When Hf7ZrN8 [P-6m2, hexagonal] (+2% biaxial strain in the (10-10) plane, other dimensions held) is calculated with MACE-MPA-0 (machine-learned potential), the energy relative to the unstrained structure is 17.78 meV/atom and the mean biaxial stress (tension positive) is 11.53 GPa. We ran PBE+D3 on InGa2Al3N6 [Cm, monoclinic] and found that its CBM effective mass is 0.23 m₀. We ran PET-OMAD-S (machine-learned potential) on W2AlN3 [P3m1, trigonal] and found that its volume per atom is 11.2 Å^3/atom. When Ge6SSe3Te2 [C2/m, monoclinic] is calculated with PET-OMat-S (machine-learned potential) (remark: without LO-TO splitting), the top zone-centre optical mode is 182 cm⁻¹. We ran DFT (PBE) on Cd3ZnTe4 [P-43m] and found that its calculated minimum direct band gap is 0.655 eV. In experiments on TiN (Fm-3m), the volume is 9.51 Å³/atom (diffraction). When osbornite (TiN) is calculated with r2SCAN meta-GGA, the volume per atom is 9.5 Å^3/atom. When AlGaN2 [P4/mmm] (+0.5% uniaxial strain along [110]) is calculated with DFT (PBEsol), the cell length a is 2.932 Å, the lattice parameter c is 4.137 Å, the mass density is 5.823 g/cm³, the mean nearest-neighbour (NN) spacing is 2.067 Å, the shortest Al–X distance (X in the first shell) is 2.067 Å and the distance from Al to its farthest first-shell neighbor is 2.080 Å. We ran r2SCAN meta-GGA on NiZnSe2 [R-3m, rhombohedral] (-2.4% biaxial strain in the (0001) plane) and found that its DOS near E_F (about ±0.2 eV) is 0.594 states/eV per atom, its average band velocity magnitude at E_F is 5.050 10⁵ m/s, its energy relative to the unstrained structure is 9.780 meV/atom and its mean biaxial stress (tension positive) is -4.016 GPa. In the lab, WP (Pnma) shows a volume of 14.39 Å³/atom (diffraction). We ran MACE-MPA-0 (machine-learned potential) on WP [P6_3mc, hexagonal] and found that its volume per atom is 15.9 Å^3/atom. When TiTa3Nb2C3 [Cm, monoclinic] (-1% biaxial strain in the (001) plane) is calculated with r2SCAN meta-GGA, the distance from Ta to its farthest first-shell neighbor is 2.189 Å and the strain perpendicular to the (001) plane is 0.708 %. When Ti2AgIn [P4mm, tetragonal] is calculated with DFT (PBEsol), the ΔH_f is -0.06 eV per atom. We ran PET-OMAD-S (machine-learned potential) on LuSe [P6_3mc, hexagonal] and found that its ΔH_f is -1.17 eV per atom. We ran PET-OMat-S+D3(BJ) (machine-learned potential) on InGaSe2 [R3m, rhombohedral] (+3% biaxial strain in the (0001) plane) and found that its min. optical phonon freq. at Γ (imag. as negative) is 44.22 cm⁻¹. When YAlN2 [P3m1, trigonal] (on the lattice of InAlN2) is calculated with DFT (PBEsol), the calculated energy band gap is 1.95 eV. We ran MACE-MPA-0 (machine-learned potential) on La2Y2Sc2O9 [P3m1, trigonal] and found that its min. optical phonon freq. at Γ (imag. as negative) is 36.61 cm⁻¹. We ran DFT-LDA on WMoN2 [P-3m1, trigonal] (+2.4% biaxial strain in the (0001) plane) and found that its DOS near E_F (about ±0.2 eV) is 0.456 states/eV per atom and its average band velocity magnitude at E_F is 6.937 10⁵ m/s. When NbMo2 [P-3m1] is calculated with PET-OMAD-S (machine-learned potential), the volume per atom is 16.0 Å^3/atom. We ran AM05 on LiPtF6 [R-3] (+1% uniaxial strain along [0001], other dimensions held) and found that its DOS near E_F (about ±0.2 eV) is 0.945 states/eV per atom. In experiments on CdTe (F-43m), the formation enthalpy is -22.1 kcal/mol (zincblende). When cubic CdTe is calculated with DFT (PBE), the ΔH_f is -0.46 eV per atom. We ran rev-vdW-DF2 on MoReS2Te2 [P-6m2, hexagonal] (at 1.5 GPa) and found that its DOS near E_F (about ±0.2 eV) is 0.326 states/eV per atom. When Cu2SnGeO4 [Cm, monoclinic] is calculated with rev-vdW-DF2, the volume per atom is 15.4 Å^3/atom. When TiRh2CuAl8 [Cmmm, orthorhombic] is calculated with DFT (PBE), the cell length a is 5.462 Å, the b is 8.874 Å, the lattice parameter c is 8.816 Å, the mass density is 4.143 g/cm³, the mean nearest-neighbour (NN) spacing is 2.589 Å and the shortest Rh–X distance (X in the first shell) is 2.572 Å. When a 2D slab of BiBr3 is calculated with DFT (PBE), the conduction band minimum below the vacuum level is 4.31 eV. We ran PET-MAD-S 1.6 (machine-learned potential) on KPb2PCl2 [P-6m2, hexagonal] (remark: without LO-TO splitting) and found that its top zone-centre optical mode is 237 cm⁻¹. As measured, VN (Fm-3m) at ambient pressure has a volume of 8.79 Å³/atom (diffraction). When VN [Fm-3m, cubic] (at 9 GPa) is calculated with DFT (PBEsol), the volume per atom is 8.2 Å^3/atom. When Sn3Si5 [C2/c, monoclinic] is calculated with DFT (PBE), the calculated minimum direct band gap is 0.576 eV. Experimentally, TaN (P6/mmm) has a volume of 11.28 Å³/atom (diffraction). When TaN [P63mc] is calculated with optB88-vdW, the volume per atom is 13.1 Å^3/atom. We ran DFT (PBEsol) on Sn2GeSiO8 [Cmmm, orthorhombic] (+1.5% uniaxial strain along [010], other dimensions held) and found that its energy relative to the unstrained structure is 2.956 meV/atom and its σ_uniaxial (tensile > 0) is 6.491 GPa. Measurements on TaC (Fm-3m) find a volume of 11.04 Å³/atom (diffraction). We ran DFT (PBE) on WC-type TaC and found that its volume per atom is 11.6 Å^3/atom. When TaSiC2 [R3m, rhombohedral] is calculated with r2SCAN meta-GGA, the ΔH_f is -0.02 eV per atom. When In2AsAl2N5 [R3m, rhombohedral] is calculated with PET-OMat-S (machine-learned potential), the volume per atom is 13.5 Å^3/atom. When tetragonal Ruddlesden-Popper Sr3Hf2O7 [I4/mmm, tetragonal] (+2% uniaxial strain along [110], other dimensions held) is calculated with DFT (PBEsol), the hole eff. mass (directional harmonic avg.) is 1.374 m₀, the energy relative to the unstrained structure is 4.204 meV/atom and the σ_uniaxial (tensile > 0) is 4.869 GPa.